Simulation summary

[PBEsol] rhombohedral WY6O12 (space group R-3, no. 148), +1.5% isotropic strain within the (11-20) plane: volume = 13 Å³ per atom [measured: unstrained WY6O12 (R-3): volume 13.45 Å³/atom (diffraction)]
[HSE06] orthorhombic In4NSb3 (space group Pmm2, no. 25): volume = 29 Å³ per atom
[HISS+SOC] orthorhombic AlIn3As2Sb2 (space group Cmm2, no. 35): volume = 30 Å³ per atom
[optPBE-vdW] monoclinic InAl2 (space group C2/m, no. 12) (remark: doubtful): mean Fermi velocity = 12.73 10⁵ m/s